Simulation summary

compound	space group	system	functional	remark	result	measured
SnSi7C8	Cm	+3% shear strain between [001] and [010]	LAK	-	m<sub>e</sub>* 0.37 m0	-
Y2Al3BN6	Cm	-	GGA-PBE	-	m<sub>e</sub>* 0.47 m0	-
MgOsO<sub>3</sub>	R-3, no. 148	-	LDA	doubtful: it includes the strain energy of another functional's geometry	formation energy -1.9 eV per atom	-
V<sub>2</sub>NbTa<sub>2</sub>C<sub>5</sub>	Cm, no. 8	shear strain of +1.2% between the [100] and [010] directions	GGA-PBE	-	mean nearest-neighbour distance 2.119 Å; shortest center-to-vertex distance in the Ta coordination polyhedron 2.102 Å; longest Ta bond length in the first coordination shell 2.316 Å	-
TiSe<sub>2</sub> (titanium(IV) selenide)	-	freestanding sheet, -2% in-plane biaxial strain	LDA (VWN)+SOC	-	electronic DOS in a window of about ±0.2 eV centered on the Fermi energy 0.337 states/eV per atom	-
Li<sub>2</sub>ScSbS<sub>4</sub>	C2/m, no. 12	-	MACE-MPA-0 (machine-learned potential)	-	mean atomic volume 19 Å³ per atom	-
VNbC<sub>2</sub>	P-6m2, no. 187	-	MACE-MPA-0 (machine-learned potential)	-	bulk modulus B 316 GPa	-
PbBr2	Cmce	-0.5% biaxial strain in the (001) plane	LDA	-	mean atomic volume 33 Å³ per atom	unstrained PbBr2 (Pnma): volume = 30.32 Å³/atom (diffraction)
RbLaSn2O6	P4/mmm	-0.75% biaxial strain in the (100) plane	MACE-MPA-0 (machine-learned potential)	-	mean atomic volume 14 Å³ per atom	-
MgO2	R-3m	-	GGA-PBEsol	-	mean atomic volume 10 Å³ per atom	-
YScGaN<sub>3</sub>	P3m1, no. 156	-	LDA	-	theoretical direct band gap 1.670 eV	-
Na2TaNbO6	P4mm	-	PBE0@PBE	-	theoretical direct band gap 5.113 eV	-